Q: What does r2SCAN-L give for LiRuF6 [P312]?
A: The atomic volume is 11.6 Å³/atom.

Q: What does r2SCAN+D3(BJ) give for Cs2CaMgF6 [Fm-3m]?
A: The atomic volume is 16.1 Å³/atom.

Q: What does vdW-DF3-opt2 give for InAlSb2 [Pmn21]?
A: The atomic volume is 32.4 Å³/atom.

Task: estimate the LDA result for Y3SbTe2 [P-3m1].
Answer: atomic volume 27.6 Å³/atom

Task: estimate the MACE-MPA-0+D3(BJ) (machine-learned potential) result for Cs2SnSe3 [Cmcm].
Answer: atomic volume 37.8 Å³/atom
When Cs2SnSe3 (C2/m) is measured, the volume is 41.20 Å³/atom (diffraction).

Q: What does HSE06 give for TiMo2TaSi4 [Pmm2]?
A: The atomic volume is 14.7 Å³/atom.

Task: estimate the PET-MAD-S 1.6 (machine-learned potential) result for Y2SSe2 [C2/m].
Answer: atomic volume 27.7 Å³/atom

Task: estimate the PBEsol result for Rb2SeCl6 [Fm-3m].
Answer: atomic volume 27.5 Å³/atom
In experiments on Rb2SeCl6 (Fm-3m), the volume is 27.59 Å³/atom (diffraction).

Q: What does PBEsol give for NbWTa2Si4 [Pmm2] (remark: doubtful: it relaxed to a cell whose proportions differ from the given one's by over 8%)?
A: The atomic volume is 15.4 Å³/atom.

Q: What does PET-OMat-S (machine-learned potential) give for V2Pd8NiRu [C2/m] (+0.8% uniaxial strain along [010])?
A: The atomic volume is 14.4 Å³/atom.

Task: estimate the r2SCAN result for Cd2GeSiP4 [I-4].
Answer: atomic volume 21.8 Å³/atom

Q: What does r2SCAN give for RuAl2 [Fddd] (-1% biaxial strain in the (001) plane)?
A: The atomic volume is 13.5 Å³/atom.

Q: What does HISS give for BaGa3Cd [I4mm]?
A: The atomic volume is 23.9 Å³/atom.

Q: What does optB88-vdW give for HfZrSe2Te2 [P-3m1] (-1% biaxial strain in the (0001) plane)?
A: The atomic volume is 28.2 Å³/atom.

Q: What does r2SCAN give for SrCuAgSiSSe3 [P1]?
A: The atomic volume is 23.2 Å³/atom.

Q: What does HSE06+D3(BJ) give for Zr3S2 [I4/mmm]?
A: The atomic volume is 18.2 Å³/atom.

Task: estimate the PET-MAD-S 1.6 (machine-learned potential) result for Zn2Hg2SeTe3 [P3m1] (-1.6% biaxial strain in the (10-10) plane).
Answer: atomic volume 30.0 Å³/atom

Q: What does HISS give for Mg4LaAl3 [P4/mmm]?
A: The atomic volume is 24.1 Å³/atom.

Q: What does MS0 give for YZrGe [P4/nmm]?
A: The atomic volume is 23.2 Å³/atom.

Q: What does PET-OMAD-S (machine-learned potential) give for Sc2InN3 [C2/m]?
A: The atomic volume is 11.6 Å³/atom.

Task: estimate the LDA result for CaPtSn [P4/nmm].
Answer: atomic volume 23.0 Å³/atom

Task: estimate the LDA result for B2NP [P3m1] (+2% biaxial strain in the (10-10) plane).
Answer: atomic volume 8.8 Å³/atom

Q: What does PBEsol give for silver(III) oxide [Fdd2] (-1% biaxial strain in the (100) plane)?
A: The atomic volume is 12.2 Å³/atom.
As measured, unstrained Ag2O3 (Fdd2) has a volume of 12.36 Å³/atom (diffraction).

Task: estimate the HSE03 result for BaPb2SrO4 [P4/mmm].
Answer: atomic volume 18.4 Å³/atom